First-principles data

According to r2SCAN+rVV10, monoclinic Ag2HgSnTeSe3 (Cm, #8) has a frequency increase Δω of the highest Raman mode on a linear contraction of 1% of 10.1 cm⁻¹.
At the Boltzmann equation in r2SCAN+U level, Bi2MnPdO6 (C2/c) (remark: without scattering by spins) shows a r2SCAN+U Boltzmann-transport phonon thermal conductivity anisotropy factor (highest/lowest direction) at room temperature of 1.18, a lattice thermal conductivity along the least conductive direction at room temperature (BTE, r2SCAN+U) of 2.49 W/mK and an average lattice thermal conductivity at room temperature (r2SCAN+U) of 2.72 W/mK.
At the r2SCAN level, Y4N3 (R-3m) shows an electrical resistivity of a square nanowire 8 nm wide at room temperature (r2SCAN, with any SOC correction) of 42.5 μΩ-cm, a Drude relaxation time at room temperature (r2SCAN, with any spin-orbit correction) of 20.4 fs, a ρph(77 K) from Ziman's resistivity formula of 2.26 μΩ-cm, a r2SCAN plasma energy including any spin-orbit correction of 2.84 eV, a d ln ρe-ph/dT at room temperature (r2SCAN, SOC-corrected where applicable) of 0.437 % per K and a resistivity anisotropy ρ_max/ρ_min (r2SCAN, with any spin-orbit correction) of 6.03.
At the r2SCAN+rVV10 level, the (01-15) surface of SrLa3Te4 (R-3m) shows a γ_surf of 0.70 J m⁻².
At the r2SCAN+U level, hexagonal Zn2Ti3O8 (P6_3mc, #186) shows a four-phonon scattering fraction for heat-carrying modes at room temperature from the Boltzmann transport equation with r2SCAN+U of 14.3 % and an enhancement of lattice thermal conductivity by isotopic purification at room temperature (r2SCAN+U) of 0.9 %.
At the HSE06 level, tetragonal Zn2PI (I-42d, #122) shows a magnetic moment of 0.00 μB/atom.
According to r2SCAN, monoclinic Ca11Al14O32(100) surface (C2, #5) (remark: may be polar) has a γ_surf of 1.36 J m⁻².
According to r2SCAN, orthorhombic Rb2Mn3O4 (Ibam, #72) has a density of 4.60 g/cm³, a formation energy ΔEcp relative to the most competing phases of 8 meV per atom and a crystal binding energy relative to isolated atoms of 4.25 eV/atom.
At the HSE06 level, hexagonal Cs2I3O8(IO3) (P6_3, #173) shows a calculated direct gap Eg^dir of 4.35 eV, a density of 4.86 g/cm³ and a formation energy ΔEcp relative to the most competing phases of 10 meV per atom.
At the r2SCAN level, spinel Y2MgTe4(311) surface shows a γ_surf of 0.53 J m⁻².
At the r2SCAN level, hexagonal NaLi3Sr2Cd12 (P-6m2, #187) shows a volume per atom of 24.1 Å^3/atom.
According to r2SCAN+rVV10, cubic bismuth silicon oxide (I23, #197) has a volume per atom of 15.5 Å^3/atom. Measurements on Bi12SiO20 (I23) find a volume of 15.63 Å³/atom (diffraction).
At the Boltzmann equation in r2SCAN, with In's mass set to 45 level, Ba2In2O5 (Ima2) (temperature: 300, mass of: In, mass: 45.0) shows a κl,avg (300 K, BTE, r2SCAN, mass of one element modified) of 3.11 W/mK, a r2SCAN Boltzmann-transport lattice thermal conductivity κl along the best-conducting direction at room temperature after mass substitution on one element of 3.40 W/mK, a r2SCAN BTE phonon thermal conductivity κph in the direction of poorest heat conduction at room temperature, with one element assigned a different mass of 2.95 W/mK, a lattice thermal conductivity anisotropy κ_max/κ_min at room temperature with one element's mass changed (BTE, r2SCAN) of 1.15, a direction-averaged κL at room temperature without isotope scattering (r2SCAN phonon BTE, modified atomic mass for one element) of 3.12 W/mK and an average phonon linewidth-to-frequency ratio at room temperature from the r2SCAN Boltzmann transport equation with the mass of one element modified of 3.23 %.
At the r2SCAN level, rhombohedral Y4P3 (R-3m, #166) shows a volume per atom of 25.2 Å^3/atom.
At the the Bethe-Salpeter equation (on r2SCAN's bands) level, cubic silver molybdate (Fd-3m, #227) shows a BSE-calculated electron–hole binding energy of the lowest-lying spin-singlet exciton of 0.580 eV, an exciton singlet–triplet splitting of 137.2 meV, a polarization-maximized oscillator strength of the lowest bright excitonic transition of 1.1 per nm³, a first bright exciton's total oscillator strength of 1.14 per nm³, an energy of the first non-dark singlet exciton relative to the lowest singlet of 439 meV and an energy separation from S1 to the first bright excitonic state of 439 meV.
At the phonons at Γ and the response to a field (r2SCAN+rVV10) level, PbSc2Te4 (C2/m) (temperature: 300, carriers: electrons, doping: 19) shows a static dielectric constant used in AMSET of 28.3 and an effective polar-mode energy Epo of 19 meV.